Crystal, Symmetry, Case, Functional, Remark, Calculated E_g [eV], measured
cubic intermetallic YAuZnIn, F-43m, using the ScAuZnIn cell parameters, HSE, -, 0.00, -
orthorhombic SiGe, Pmma, -, evGW0@PBEsol, -, 0.89, "Si0.5Ge0.5 (alloy, amorphous): optical gap = 1.43 eV (film, hydrogenated a-Si,Ge:H, about 50 at.% Ge, magnetron sputtered, Tauc plot)"
AlBiO3, C2/m, +2% biaxial strain in the (001) plane, DFT-LDA, -, 2.67, -
orthorhombic potassium rubidium palladium hydride (KRb3Pd2H4), Amm2, -, DD-RSH-CAM, -, 2.31, -
orthorhombic SnGeSSe, Pmn2_1, -, rev-vdW-DF2, -, 0.71, -
NaLi3Te2, P-4m2, -, HSEsol, -, 3.24, -
monoclinic silver zinc indium sulfide (AgZnInS3), Cm, -, r2SCANh, -, 1.53, -
trigonal Pb3SSe2, P-3m1, -, GGA-PBEsol, -, 0.17, -
rhombohedral molybdenum niobium sulfide (MoNb2S6), R-3, -, rVV10, -, 0.00, -
WRuCoPt, Pmmm, on the lattice of WRuCoNi, MS-B86bl, -, 0.00, -
trigonal zinc diphosphide, P-3m1, using the HgP2 cell parameters, HSE, -, 0.00, "unstrained ZnP2 (P43212): band gap = 2.1 eV (single crystal, indirect gap)"
tetragonal MgInBr2Cl, P4/mmm, -, HISS, -, 3.74, -
AuIrS2, R-3m, on the lattice of AgIrS2, HSE, -, 1.98, -
orthorhombic strontium cadmium sulfide (Sr2CdS3), Immm, -, GW (G₀W₀@r2SCAN), -, 3.37, -
trigonal SrMg2SbBi, P3m1, -, PBEsol0, -, 1.97, -
InAlSSe, Pm, -, r2SCANh, -, 2.21, -
trigonal In6N5As, P31m, -, N12, -, 0.00, -
orthorhombic intermetallic LaPd4Zn, Cmmm, -3% (100) biaxial strain, HSE, -, 0.00, -
rhombohedral HgCd4Se2Te3, R3m, -, HISS, -, 1.07, -
monoclinic Sb3GaP4, Pm, -, HSE, -, 0.00, -
cubic magnesium mercury sulfide (Mg3HgS4), P-43m, +2% (110) biaxial strain, r²SCAN, -, 2.20, -
chalcopyrite silver indium sulfide, I-42d, -, HSE, -, 1.55, "band gap = 1.87 eV (chalcopyrite, direct)"
Heusler TaNi2Al, -, -, PBEsol+DMFT, -, 0.00, "band gap = 0 eV (Heusler, a metal, no gap)"
tetragonal indium tin sulfide (In2SnS), I-42d, -1.5% (001) biaxial strain, HSE, -, 0.28, -
tetragonal intermetallic Y3Ir2Zn, P4/mmm, using the Y3Ir2Au cell parameters, WC, -, 0.00, -
orthorhombic HgBe3STe3, Amm2, -, HSE, -, 1.60, -
K4HClBr2, P2/m, +1.5% biaxial strain in the (001) plane, HSE, -, 4.76, -
trigonal GaAl2NP2, P3m1, +1% (0001) biaxial strain, HSE, doubtful: the cell may not be fully relaxed, 0.90, -
wurtz-stannite Cu2HgSiS4, -, -, PBEsol+U, -, 0.79, -
rhombohedral intermetallic CaZn2Al, R-3m, -, HSE, -, 0.00, -
monoclinic Ag2Al2Se3S, C2, -, HSE, -, 2.48, -
cubic intermetallic LiScNiPb, F-43m, -, HSE, -, 0.54, -